## Nb2C [P-3m1], uniaxial [11-20] strain of -0.75%
PET-OMAD-S (machine-learned potential) results
volume: 13.8 Å^3/atom

## InSnTe2 [P4/mmm], +1% biaxial strain in the (001) plane
r²SCAN results
volume: 31.8 Å^3/atom

## HfRu2TiO8 [Pm], pressure: 8 GPa
MACE-MPA-0 (machine-learned potential) results
volume: 11.0 Å^3/atom

## BaRu2P2 [I4/mmm]
PET-OMAD-S (machine-learned potential) results
volume: 19.3 Å^3/atom

## V2Rh4O9 [Pbam]
PBE+U results
volume: 11.9 Å^3/atom

## Nd2O2Se [P-3m1], -2% biaxial strain in the (0001) plane
GGA-PBE results
volume: 18.9 Å^3/atom
measured: unstrained Nd2O2Se (P-3m1): volume = 19.12 Å³/atom (diffraction)

## Ru2Rh [C2/c], uniaxial [001] strain of +2.4%
PET-OMat-S (machine-learned potential) results
volume: 14.0 Å^3/atom

## cubic perovskite PbHfO3
PET-OMat-S (machine-learned potential) results
volume: 14.3 Å^3/atom
measured: PbHfO3 (Pbam): volume = 14.10 Å³/atom (100 K, diffraction)

## Ba2PNbO6 [P4/mmm]
MACE-MPA-0 (machine-learned potential) results
remark: doubtful: it relaxed to a cell whose proportions differ from the given one's by over 8%
volume: 14.8 Å^3/atom

## rhombohedral double perovskite Ba2BiTaO6
MACE-MPA-0 (machine-learned potential) results
volume: 16.3 Å^3/atom

## Mn3Fe9O16 [Pmm2]
PBE+U results
volume: 11.5 Å^3/atom

## Ge7C [Amm2]
PET-MAD-S 1.6 (machine-learned potential) results
volume: 21.0 Å^3/atom

## Pt2NiCuAl5 [P3m1], at 1.5 GPa
PET-MAD-S 1.6 (machine-learned potential) results
volume: 16.2 Å^3/atom

## Cu3Bi2PS6 [P-3m1]
GGA-PBE results
volume: 18.5 Å^3/atom

## ottemannite Sn2S3
rev-vdW-DF2 results
volume: 23.6 Å^3/atom
measured: volume = 23.28 Å³/atom (diffraction)

## TiZn2 [P63/mmc]
r²SCAN results
volume: 14.8 Å^3/atom
measured: volume = 15.19 Å³/atom (diffraction)